Computed values

| Compound | Symmetry | Case | experiment | Theory | Result |
|---|---|---|---|---|---|
| potassium copper chloride (K₂CuCl) | Cmcm | - | - | HSE06 hybrid DFT | volume 33.7 Å³/atom |
| ordered Ba₀.₅Sr₀.₅Zn₂InGa | Amm2 | on the lattice of BaSrMg4In2Ga2 | - | r2SCAN meta-GGA | DOS near E_F (about ±0.2 eV) 0.314 states/eV per atom |
| intermetallic YNbGa | P4/nmm | - | - | GGA-PBEsol | ρλ along the c-axis 39.03 10⁻¹⁶ Ω m² |
| Gd3YO | Pm-3m | at 0.5 GPa | - | HSE06 hybrid DFT | computed band gap 0.00 eV |
| wurtzite CdTe | P63mc | - | CdTe (F-43m): volume 34.01 Å³/atom (diffraction) | Stillinger-Weber (force field) | volume 34.0 Å³/atom |
| Sc8Zr2ZnHg | I4/mmm | +2% uniaxial strain along [110] | - | DFT-LDA | DOS near E_F (about ±0.4 eV) 1.322 states/eV per atom; energy difference ΔE with respect to the unstrained lattice 2.343 meV/atom; tension-positive uniaxial stress 1.453 GPa |
| intermetallic NiIr₂ | P3̄m1 | - | - | GGA-PBEsol | elastic tensor component C13 175.5 GPa; elastic tensor component C33 594.8 GPa; elastic tensor component C44 157.8 GPa; Poisson's ratio (Hill) 0.270; longitudinal acoustic velocity (polycrystalline average) 5.527 km s⁻¹; speed of sound (shear waves, polycrystal) 3.103 km s⁻¹ |
| Hf3PdAg2 | P4/mmm | - | - | r2SCAN meta-GGA | DOS near E_F (about ±0.2 eV) 1.066 states/eV per atom; intraband plasma frequency ω_p (isotropic average) 4.463 eV; intraband plasma frequency ω_p (E ∥ ab) 4.760 eV; intraband plasma frequency ω_p (E ∥ c) 3.802 eV; orientation-averaged ρλ product 9.706 10⁻¹⁶ Ω m²; bulk resistivity × MFP, basal plane 8.578 10⁻¹⁶ Ω m² |
| K₂RbFrOI₂ | I4mm | - | - | r²SCAN+D3(BJ) | low-frequency dielectric constant 6.3 |
| Al₂MgO₄ spinel | Fd3̄m | -1.6% biaxial strain in the (111) plane | - | DFT-LDA | computed direct gap E_g,dir 5.496 eV |
| calcium platinum oxide (Ca₂PtO₄) | Cmmm | - | - | HSE06 hybrid DFT | computed direct gap E_g,dir 3.427 eV |
| ordered Ga₀.₂Al₀.₈P | I4̄ | +1.6% biaxial strain in the (001) plane | - | PET-OMAD-S+D3(BJ) (machine-learned potential) | energy difference ΔE with respect to the unstrained lattice 3.636 meV/atom; mean in-plane stress σ_∥ (positive = tensile) 1.829 GPa |